- B2 TiOs: LAK volume 15.0 Å³ per atom; vs measured: volume 14.61 Å³/atom (diffraction)
- hexagonal yttrium manganate (P6_3cm): MS2 volume 12.3 Å³ per atom; vs measured: volume 12.49 Å³/atom (diffraction)
- langbeinite-type dithallium dicadmium sulfate: BLYP volume 16.3 Å³ per atom; vs measured: volume 14.69 Å³/atom (diffraction)
- NaCl-type lanthanum monotelluride: HSEsol volume 32.7 Å³ per atom; vs measured: volume 33.11 Å³/atom (diffraction)
- CuAl2-type iron hemiboride: BLYP volume 9.4 Å³ per atom; vs measured: volume 9.24 Å³/atom (diffraction)
- hexagonal Mn5Si3: AM05 volume 10.9 Å³ per atom; vs measured: volume 12.38 Å³/atom (diffraction)
- Mn5Si3-type Zr5Si3 (P63/mcm): vdW-DF2 volume 20.3 Å³ per atom; vs measured: volume 18.71 Å³/atom (diffraction)
- corundum-type Mg4Ta2O9 (P-3c1): r2SCAN+rVV10 volume 10.7 Å³ per atom; vs measured: volume 10.82 Å³/atom (diffraction)
- monoclinic sodium triborate (P2_1/c): B3LYP volume 11.5 Å³ per atom; vs measured: volume 11.12 Å³/atom (diffraction)
- portlandite (calcium dihydroxide): LAK volume 10.8 Å³ per atom; vs measured: volume 10.96 Å³/atom (diffraction)
- hexagonal close-packed technetium: RPBE volume 14.6 Å³ per atom; vs measured: volume 14.30 Å³/atom (diffraction)
- alpha-MoSi2 (I4/mmm): DFT-PBEsol volume 13.3 Å³ per atom; vs measured: volume 13.42 Å³/atom (diffraction)